compound & space group & case & theory & remark & result & lab value \\
\hline
zircon-type GdAsO₄ & - & +2.25% shear strain between [110] and [001] & PBE0 & - & total magnetic moment per atom 1.17 μ_B/atom & - \\
intermetallic Y₂AuCu & Amm2, orthorhombic & - & HSEsol+SOC & - & average DOS within approximately ±0.2 eV of the Fermi level 0.668 states/eV per atom; average vF 3.481 10⁵ m/s & - \\
KRb₂Cu₃AsP & R3m, rhombohedral & - & PET-MAD-S 1.6 (machine-learned potential) & - & atomic volume 26.2 Å³ per atom & - \\
intermetallic MoAgNi₂ & I4/mmm, tetragonal & - & r2SCAN meta-GGA & doubtful & intraband plasma frequency ωp (E ∥ c) 3.465 eV & - \\
hafnium zirconium tin nitride HfZrSnN & P-6m2, hexagonal & - & LAK & - & atomic volume 17.5 Å³ per atom & - \\
ordered Mg₀.₅Hg₀.₅S₀.₂₅Se₀.₇₅ & P3m1, trigonal & -3% biaxial strain in the (10-10) plane & r2SCAN meta-GGA & - & computed bandgap 0.41 eV & - \\
wurtzite BP & - & - & AFQMC & - & cohesive energy per atom 5.253 eV/atom & BP (F-43m): cohesive energy = 5.14 eV per atom (with the zero-point energy taken out) \\
tantalum ruthenium phosphide TaRuP & F-43m, cubic & - & LAK & - & directionally averaged hole effective mass (harmonic mean) 0.639 m0 & - \\
zirconium titanium tin antimonide Zr₂Ti₂SnSb & I4mm, tetragonal & on the lattice of Zr2Ti2BiSb & r2SCAN meta-GGA & - & average DOS within approximately ±0.2 eV of the Fermi level 0.794 states/eV per atom & - \\
W3Mo3SnGe & R3 & - & GGA-PBEsol & - & atomic volume 15.7 Å³ per atom & - \\
AgAlO2 & Pna21 & +3% uniaxial strain along [001] & evGW@r2SCAN & - & computed bandgap 3.13 eV & unstrained AgAlO2 (orthorhombic β, Pna21): band gap = 2.95 eV \\
beryllium zinc sulfide BeZnS₂ & P-4m2, tetragonal & - & GGA-PBEsol & - & atomic volume 16.6 Å³ per atom & - \\
intermetallic Cu₃Ir & I4/mmm, tetragonal & - & GGA-PBEsol & - & formation energy 0.16 eV/atom & - \\
scandium zirconium silicide ScZr₂Si & I-4m2, tetragonal & - & GGA-PBEsol & - & formation energy -0.39 eV/atom & - \\
intermetallic Pt₄CuAl₃ & P4/mmm, tetragonal & - & MACE-MPA-0 (machine-learned potential) & - & c11 148.1 GPa; c12 207.2 GPa; c13 158.1 GPa; c33 325.7 GPa; c44 70.88 GPa & - \\
Rh7Ga & Fm-3m & on the lattice of Co7Ga & GGA-PBEsol & without LO-TO splitting & ω_max(Γ) 445 cm⁻¹ & - \\
H₃OI & R3m, rhombohedral & - & HSE06+D3 & - & computed smallest direct gap 4.972 eV & - \\
Rh4Zn3Al & I4/mmm & - & SevenNet-l3i5 (machine-learned potential) & - & compression modulus 184 GPa & - \\
ThTeF₂ & Pmmn, orthorhombic & - & MS0 & - & formation energy -2.99 eV/atom & - \\
scandium silicide ScSi₂ & P6/mmm, hexagonal & on the lattice of YSi2 & r2SCAN meta-GGA & without LO-TO splitting & ω_max(Γ) 405 cm⁻¹ & - \\
intermetallic TiTa₂W₃ & Amm2, orthorhombic & - & GGA-PBEsol & without LO-TO splitting & ω_max(Γ) 273 cm⁻¹ & - \\
RbKS6 & C2/m & - & GGA-PBEsol & - & average DOS within approximately ±0.2 eV of the Fermi level 0.940 states/eV per atom & - \\
cesium lead chloride CsPbCl₃ & Pm-3m, cubic & on the lattice of CsYbCl3 & HSE06 hybrid DFT & - & computed bandgap 2.24 eV & - \\
Ga3Al3Te2SeS3 & P31m & - & DFT-LDA & - & atomic volume 24.2 Å³ per atom & - \\